cubic Rb2S was studied in revPBE+D3(BJ), where its V/N equals 39 Å^3/atom. As measured, it has a volume of 37.31 Å³/atom (diffraction).